DFT results

Task: estimate the DFT (PBEsol) result for a (001) slab of rutile TiO2 (No. 136) (4.5-Å-thick slab).
Answer: calculated band gap Eg 1.3 eV
When bulk TiO2 (rutile, P42/mnm) is measured, the band gap is 3.1 eV.

Q: What does HSE06@PBE give for a (100) slab of theta-Al2O3 (No. 12) (17.3-Å-thick slab)?
A: The calculated band gap Eg is 6.1 eV.
Experiment gives bulk Al2O3 (θ, C2/m) a band gap of 7.4 eV.

Q: What does HSEsol give for a (001) slab of clinopyroxene MgGeO3 (10.3-Å-thick slab)?
A: The calculated band gap Eg is 3.7 eV.
In the lab, bulk MgGeO3 (Pbca) shows an optical gap of 5.68 eV (polycrystal, 295 K, diffuse reflectance).

Q: What does DFT (PBE) give for a (10-10) slab of InScS3 (No. 194) (3.6-Å-thick slab)?
A: The calculated band gap Eg is 0.7 eV.

Task: estimate the DFT (r2SCAN) result for TaVSb2O10 (Cm).
Answer: calculated band gap Eg 1.4 eV

Task: estimate the PBE0@PBE result for the (100) surface of β-GaAlO3 (C2/m) (5.9 Å film).
Answer: calculated band gap Eg 5.5 eV
Measurements on GaAlO3 (alloy, R-3c) find a band gap of 6.45 eV (film, XPS energy-loss onset).

Task: estimate the HSEsol result for a (11-20) slab of ordered Cd0.5Zn0.5Te (No. 156) (9.0-Å-thick slab).
Answer: calculated band gap Eg 2.5 eV

Task: estimate the PBEsol+D3(BJ) result for zinc-blende BN.
Answer: calculated band gap Eg 4.3 eV
Measurements on it find a band gap of 6.4 eV (zincblende, 300 K).

Q: What does hybrid DFT (HSE06) give for Cd2TeSe (Pmc21)?
A: The calculated band gap Eg is 1.5 eV.

Q: What does hybrid DFT (HSE06) give for zinc-blende CdTe (F-43m)?
A: The calculated band gap Eg is 1.4 eV.
When CdTe (F-43m) is measured, the band gap is 1.5 eV (zinc blende).

Task: estimate the HSEsol result for the (010) surface of CaV2O6 (C2/m) (7.3 Å film).
Answer: calculated band gap Eg 4.4 eV

Task: estimate the RPBE result for a (110) slab of MoFeCuMg (No. 99) (7.5-Å-thick slab).
Answer: calculated band gap Eg 0.0 eV

Q: What does DFT (r2SCAN) give for a (110) slab of cubic Cs3AlF6 (6.5-Å-thick slab)?
A: The calculated band gap Eg is 5.7 eV.

Task: estimate the DFT (PBE) result for B1 MgS.
Answer: calculated band gap Eg 2.8 eV

Task: estimate the DFT (PBE) result for the (110) surface of Al2MnCu (P4/mmm) (4.0 Å film).
Answer: calculated band gap Eg 0.0 eV

Task: estimate the DFT (PBE) result for Pt3Au2Ag (No. 38).
Answer: calculated band gap Eg 0.0 eV